Simulation summary

When Bi$_2$Sb$_4$Se$_2$Te$_7$ (Cm, no. 8) (under biaxial strain of +3% in the (100) plane, other dimensions fixed) is calculated with DFT-LDA, the computed band gap E$_g$ is 0.21 eV. When LaYAl$_2$O$_6$ (P4/mmm, no. 123) (1.5 GPa) is calculated with DFT-LDA, the computed band gap E$_g$ is 3.10 eV. We ran r²SCAN+rVV10 on In$_2$B$_2$N$_3$P (P-6m2, no. 187) and found that its computed band gap E$_g$ is 0.00 eV. We ran PBE0@PBE on hexagonal La2O3 (P-3m1) (-2% biaxial strain in the (0001) plane) (remark: doubtful: the step to a band edge, which was taken from another method's bands, may not hold here) and found that its computed band gap E$_g$ is 6.49 eV. When unstrained La2O3 (P-3m1) is measured, the band gap is 6.0 eV (indirect, approximate). When SiC (silicon carbide) (P-6m2, no. 187) is calculated with DFT-LDA, the computed band gap E$_g$ is 0.00 eV. Experimentally, SiC (α, P63mc) has a band gap of 2.9 eV (indirect, approximate). When NaSbSe2 (R-3m) is calculated with PBE+D3(BJ), the computed band gap E$_g$ is 0.67 eV. Measurements on NaSbSe2 (Fm-3m) find a band gap of 1.3 eV (298 K, approximate). We ran DFT (PBEsol) on PtNi$_3$Si$_4$ (Pm, no. 6) (under biaxial strain of +1% in the (001) plane, other dimensions fixed) and found that its computed band gap E$_g$ is 0.00 eV. When Ga$_2$NAs (P3m1, no. 156) is calculated with PBE+D3, the computed band gap E$_g$ is 0.00 eV. When HfTiSnSiO8 (I-4m2) (at 8 GPa) is calculated with HSE06 hybrid DFT, the computed band gap E$_g$ is 4.45 eV. When θ-alumina ((001) in-plane biaxial strain of -3%) is calculated with PBE+D3, the computed band gap E$_g$ is 4.88 eV. In the lab, unstrained Al2O3 (θ, C2/m) shows a band gap of 7.4 eV. We ran PBE0 on high-temperature clinoenstatite (magnesium metasilicate) ((001) in-plane biaxial strain of -3%) and found that its computed band gap E$_g$ is 7.52 eV. In the lab, unstrained MgSiO3 (enstatite, Pbca) shows a band gap of 8.8 eV (300 K, normal-incidence specular reflectance). When cubic cadmium selenide (F-43m, no. 216) is calculated with GW (G₀W₀@PBEsol), the computed band gap E$_g$ is 1.21 eV. When it is measured, the band gap is 1.7 eV (zincblende, 300 K). When W3MoSe6Te2 (Pmm2) (+5.4% shear strain between [010] and [001]) is calculated with DFT-LDA, the computed band gap E$_g$ is 0.73 eV. We ran DFT (PBEsol) on ordered Hf$_{0.5}$Zr$_{0.5}$O$_2$ (Cmmm, no. 65) and found that its computed band gap E$_g$ is 3.65 eV. We ran GW (G₀W₀@PBE) on 2H-tungsten diselenide (6 GPa) and found that its computed band gap E$_g$ is 0.90 eV. As measured, WSe2 (2H, P63/mmc) at ambient pressure has a band gap of 1.2 eV (bulk, indirect). When ZrPtSe$_4$ (P2/m, no. 10) is calculated with optB88-vdW, the computed band gap E$_g$ is 0.00 eV. We ran HSE06 hybrid DFT on an isolated sheet of ordered SnSe$_{1.5}$Te$_{0.5}$ (remark: doubtful: the step to a band edge, which was taken from another method's bands, may not hold here) and found that its computed band gap E$_g$ is 0.43 eV. We ran HSE06@PBE on CdIn$_2$S$_4$ (cadmium indium sulfide) (Ama2, no. 40) and found that its computed band gap E$_g$ is 1.97 eV. In experiments on CdIn2S4 (spinel, Fd-3m), the band gap is 2.3 eV. When wurtzite magnesium telluride (3 GPa) is calculated with r²SCAN0, the computed band gap E$_g$ is 4.59 eV. In the lab, MgTe (β, wurtzite, P63mc) at ambient pressure shows a band gap of 3.49 eV (direct). When ordered In$_{0.5}$Ga$_{0.5}$N (P3m1, no. 156) is calculated with HSE06@PBE, the computed band gap E$_g$ is 1.09 eV. When In0.5Ga0.5N (alloy, wurtzite, P63mc) is measured, the band gap is 1.75 eV (film, 295 K, optical absorption). We ran HSE06@PBE on BiAlO$_3$ (R3m, no. 160) ((0001) in-plane biaxial strain of -1.2%) and found that its computed band gap E$_g$ is 4.05 eV. We ran HSE06@PBE on Cd2Ta2O7 (Fd-3m) and found that its computed band gap E$_g$ is 3.53 eV. As measured, it has a band gap of 3.35 eV. When an isolated sheet of HfSnSe$_2$Te$_2$ is calculated with rSCAN, the computed band gap E$_g$ is 0.00 eV. We ran r2SCAN meta-GGA on tetragonal lead titanate (P4mm, no. 99) and found that its computed band gap E$_g$ is 2.11 eV. We ran SCAN on ordered GeS$_{0.125}$Se$_{0.5}$Te$_{0.375}$ (Pm, no. 6) and found that its computed band gap E$_g$ is 0.74 eV. When ordered CdSe$_{0.4}$Te$_{0.6}$ (I-4m2, no. 119) (4 GPa) is calculated with HSE06 hybrid DFT, the computed band gap E$_g$ is 1.50 eV. Experiment gives CdSe0.4Te0.6 (alloy) at ambient pressure a band gap of 1.32 eV (minimum of gap versus composition). We ran DFT (PBEsol) on CoPt (Pmma, no. 51) and found that its computed band gap E$_g$ is 0.00 eV. Experiment gives CoPt (P4/mmm) a band gap of 0 eV (metallic, no gap). When In$_2$Te$_5$ (diindium pentatelluride) (I4/m, no. 87) (+2.25% strain along the [001] axis, no transverse cell relaxation) is calculated with PBEsol0, the computed band gap E$_g$ is 1.83 eV. We ran PW91 on ordered Mg$_{0.375}$Zn$_{0.625}$O (P3m1, no. 156) (shear strain of +4.5% between the [11-20] and [0001] directions) and found that its computed band gap E$_g$ is 1.38 eV. When ordered In$_{0.5}$Ga$_{0.5}$P$_{0.25}$As$_{0.75}$ (Pm, no. 6) is calculated with r2SCAN meta-GGA, the computed band gap E$_g$ is 0.58 eV. When Mo3Se4Te2 (P-3m1) is calculated with rev-vdW-DF2, the computed band gap E$_g$ is 0.00 eV. We ran RPBE on GaAlCO (P3m1, no. 156) and found that its computed band gap E$_g$ is 0.00 eV.